Computed values

Pb2Mg2Se3Te(010) surface (P1, #1), slab thickness = 10.4 Å by PET-MAD-S 1.6 (machine-learned potential) (remark: doubtful: the cell's symmetry or starting geometry may have kept it from a lower structure) -> γ_surf 0.44 J/m2
AgBaAsTe3(110) surface (P2_1/m, #11), slab thickness = 11.6 Å by HSE06 -> computed energy band gap 1.51 eV
Mn6B2Si (Immm, #71), neutral B monovacancy (10-fold site), 36-atom cell, chemical potentials of the pure elements by r2SCAN+rVV10 (remark: doubtful: the cells may be in different spin or electronic states, so their differences needn't come from the stated change) -> E_form -1.93 eV
SnCaSr(110) surface (F-43m, #216), slab thickness = 10.9 Å by PET-OMAD-S (machine-learned potential) -> γ_surf 0.54 J/m2
In2Y6CO (Fm-3m, #225) by r2SCAN+D3(BJ)-ATM -> near-Fermi-level density of states (DOS, window half-width ≈ 0.4 eV) 0.399 states/eV per atom
β-HgS by PBE0 -> computed largest spacing between adjacent energy levels near the Fermi level 1.160 eV, computed energy gap between occupied and unoccupied states 1.160 eV; vs observed: HgS (F-43m): optical gap 0.54 eV (film, absorption edge from transmission and reflection)
BeGeSb2(110) surface (I-42d, #122), slab thickness = 8.2 Å by r²SCAN -> average distance from each atom to its closest neighbor 2.475 angstrom, z_max − z_min of the slab's atomic positions 6.707 angstrom, closest atom–atom distance 2.396 angstrom
Bi2MgTe4 (R-3m, #166) by PET-OMat-S+D3(BJ) (machine-learned potential) -> volume 31.2 Å³ per atom
AlZnMg3(001) surface (C2/m, #12), slab thickness = 8.3 Å by GGA-PBEsol -> γ_surf 0.89 J/m2
Zn2CuSr2Sb3 (P6_3/mmc, #194), neutral Zn-on-Cu antisite, 48-atom simulation cell by r²SCAN (remark: doubtful: the moment doesn't fit the electron count, so bands are partly filled on this k-mesh) -> computed energy gap between occupied and unoccupied states 0.000 eV
CdZn2Se3 (P3m1), (11-20) surface, 6.1 Å film by PBE0@PBE -> computed direct gap Eg,dir 3.378 eV
Pb2HgS2I2 (C2/m) by HISS (remark: doubtful) -> average electron effective mass 0.37 m₀
D022 InPd3, Pt-for-In substitution, on 1 of 8 sublattice sites by rev-vdW-DF2 (remark: doubtful: it includes the strain energy of another functional's geometry) -> substitution energy E_sub 1.65 eV
TaTi2Si6(001) surface (C222, #21), slab thickness = 13.1 Å by GGA-PBEsol -> γ_surf 2.20 J/m2
Nb5Si3 (Fmmm, #69), Ge-for-Si substitution (9-fold site), on 1 of 12 sublattice sites by r²SCAN -> near-Fermi-level density of states (DOS, window half-width ≈ 0.4 eV) 0.393 states/eV per atom
Mo3Ta (P4/nmm, #129) by HSE06 -> near-Fermi-level density of states (DOS, window half-width ≈ 0.4 eV) 0.337 states/eV per atom